Calculated properties

We ran PET-OMat-S (machine-learned potential) on Ba2AlP2 (space group #36) and found that its lowest q = 0 optical phonon frequency ν_opt (minus sign if imaginary) is 46.46 1/cm.
When Nb6MoPd (space group #69) is calculated with r2SCAN, the unit-cell parameter a is 6.499 Å, the unit cell dimension b is 6.502 Å, the c is 13.10 Å, the theoretical density is 9.118 g/cm³ and the mean nearest-neighbor separation is 2.811 Å.
In the lab, unstrained Mo2S3 (P21/m) shows a volume of 16.48 Å³/atom (diffraction). When Mo2S3 (space group P21/m) (+1.5% uniaxial strain along [010]) is calculated with GFN1-xTB (tight binding) (remark: doubtful: it relaxed to a cell whose proportions differ from the given one's by over 8%), the volume is 18.9 Å^3/atom.
When ordered Mg0.4Cd0.4Zn0.2S (space group #1) (55% unlike-species pairs, P1 ordering) is calculated with PET-OMAD-S+D3(BJ) (machine-learned potential), the volume is 22.0 Å^3/atom.
We ran PET-OMat-S+D3(BJ) (machine-learned potential) on carbon bisulfide (CS2) (space group #60) (under 2 GPa pressure) and found that its H − H(P42/mnm) is -10.66 meV atom⁻¹.
We ran PBEsol on Y2SnC (space group #194) (-1.2% uniaxial strain parallel to [11-20]) and found that its computed band gap Eg is 0.00 eV.
When CZGeS (Cu2ZnGeS4) (space group #40) (ε_biax = +1.5% in the (100) plane, all other strains zero) is calculated with HSE06, the electronic density of states near the Fermi level (within about 0.4 eV) is 0.115 states/eV per atom.
When ZrAgAl (space group #189) is calculated with HSE06, the B0 is 119 GPa.
When KNi2Se2 (space group #139) is calculated with PBEsol, the electronic density of states near the Fermi level (within about 0.2 eV) is 1.084 states/eV per atom, the Voigt–Reuss–Hill shear modulus is 20.59 GPa, the Young's modulus E in the Hill approximation is 53.75 GPa, the C11 is 92.90 GPa, the C12 is 28.43 GPa and the C13 is 35.01 GPa.
When WFe2Pt (space group #119) is calculated with PBEsol, the theoretical density is 15.77 g/cm³, the mean nearest-neighbor separation is 2.614 Å, the unit-cell parameter a is 3.697 Å, the c is 7.560 Å and the mean bond length between the W site and its 12 nearest neighbours is 2.634 Å.
We ran PBEsol+DMFT on SiZrTi2O8 (space group #89) and found that its highest long-lived on-site d-electron moment in the paramagnetic (PM) phase is 0.030 Bohr magnetons and its maximum instantaneous local moment of a d shell is 1.177 Bohr magnetons.
We ran BEEF-vdW on HfCuGa2 (space group #63) and found that its formation energy from the elements is -0.28 eV per atom.
We ran LDA on Ti3Co3GeSi2 (space group #174) (+3% strain along the [0001] axis, no transverse cell relaxation) and found that its electronic density of states near the Fermi level (within about 0.2 eV) is 0.734 states/eV per atom.
When Ca2LuSbO6 (space group #12) is calculated with AM05 (remark: doubtful: it includes the strain energy of another functional's geometry), the formation energy from the elements is -2.73 eV per atom.
When BaSrAgCuO4 (space group #47) ([100], [001] shear strain component = +1.2%) is calculated with PBEsol, the electronic density of states near the Fermi level (within about 0.2 eV) is 0.175 states/eV per atom, the strain energy Es is 0.274 meV atom⁻¹ and the shear stress is 0.498 GPa.
When ZnCN2 (space group P63/mmc) is calculated with LDA, the computed lowest direct band-gap energy E_dir is 1.895 eV.
We ran TM on Fe6Ga2N (space group #123) (ε_biax = +2.4% in the (001) plane, all other strains zero) and found that its electronic density of states near the Fermi level (within about 0.2 eV) is 0.830 states/eV per atom, its spin polarisation near the Fermi level is -4.68 % and its maximum spin magnetic moment on a single atom is 2.406 Bohr magnetons.
When Hf2Co3Ni4 (space group #12) (ε_biax = -2.4% in the (010) plane, all other strains zero) is calculated with r2SCAN, the computed band gap Eg is 0.00 eV.
When Nb3O5 (space group P1) is calculated with PET-MAD-S 1.6+D3(BJ) (machine-learned potential), the volume is 11.8 Å^3/atom.
We ran HSE06 on MnCuCoAl (space group #216) and found that its magnetic moment per atom is 1.47 Bohr magnetons per atom.
When ordered CsZnSb0.5P0.5 (space group #187) (same cell size and shape as Cs2Zn2AsP) is calculated with r2SCAN, the electronic density of states near the Fermi level (within about 0.2 eV) is 0.064 states/eV per atom.
When Ni4In5 (space group #139) is calculated with HSE06, the computed band gap Eg is 0.00 eV.
We ran r2SCAN on Ag8Cu (space group #12) ((100) biaxial strain, ε = +1.5%) and found that its computed band gap Eg is 0.00 eV.
When Fe4Ga3Ge (space group P4/mmm) is calculated with PBEsol+SOC, the electronic density of states near the Fermi level (within about 0.2 eV) is 1.003 states/eV per atom, the maximum spin magnetic moment on a single atom is 0.719 Bohr magnetons and the maximum absolute local orbital moment is 0.035 Bohr magnetons.